GeC (germanium carbide) (P63/mmc, hexagonal), [0001] axis strained by -3.6%, remaining dimensions unchanged by rev-vdW-DF2 (remark: doubtful: the gap is so narrow that the bands may be crossed or inverted) -> calculated smallest direct gap 0.222 eV
WSnTe4 (Cm, monoclinic) by r2SCAN+rVV10 -> volume 27.4 Å³ per atom
CrCo2 (Pnma, orthorhombic), at the lattice parameters of CrRh2 by r²SCAN -> net magnetic moment 2.25 μB per atom
Sc2In2BN5 (R3m, rhombohedral) by PBEsol -> volume 10.6 Å³ per atom
SrPtF6 (Fm-3m, cubic), ε_biax = +1.5% in the (001) plane by PBEsol -> volume 20.5 Å³ per atom
Fe4IrCuGe2 (P-4m2, tetragonal) by rVV10 -> density of states within about 0.2 eV of the Fermi level 0.732 states/eV per atom, spin polarisation near the Fermi level -58.29 %, largest spin moment on one atom 2.290 μB
β-cristobalite silica (I-42d, tetragonal), ε_biax = -2.4% in the (100) plane by r²SCAN -> volume 14.2 Å³ per atom [experiment: unstrained SiO2 (P3221): volume 12.57 Å³/atom (diffraction)]
V3PbC (Cmcm) by TM (remark: doubtful: it includes the strain energy of another functional's geometry) -> formation energy -0.17 eV per atom
FeRh2In (Pm-3m, cubic) by LDA (remark: doubtful: it includes the strain energy of another functional's geometry) -> energy relative to the Fm-3m order -9.301 meV/atom
Ag8In3 (C2/m, monoclinic) by r²SCAN -> formation energy -0.05 eV per atom
L12 TiPd3, ε_biax = -2.4% in the (111) plane by LDA (remark: without LO-TO splitting) -> highest zone-center phonon frequency 266 cm⁻¹
hcp V (P63/mmc) by LDA -> density of states within about 0.2 eV of the Fermi level 1.602 states/eV per atom, mean Fermi velocity 3.473 10⁵ m/s, energy relative to the bcc structure 274.7 meV/atom
Y3Au2Ag3 (P-62m), +1% uniaxial strain along [11-20] by r²SCAN -> density of states within about 0.2 eV of the Fermi level 0.551 states/eV per atom, energy relative to the unstrained cell 0.539 meV/atom, uniaxial stress, positive in tension 0.800 GPa
Ir2NiSn (P4/mmm, tetragonal) by HSE06 -> lowest optical phonon at the zone centre (negative if imaginary) 98.21 cm⁻¹
Sr3PtAl2InGe2 (Amm2, orthorhombic) by PET-OMAD-S (machine-learned potential) -> formation energy -0.63 eV per atom
Rb2TeCl4Br2 (I4/mmm, tetragonal) by r²SCAN -> volume 32.3 Å³ per atom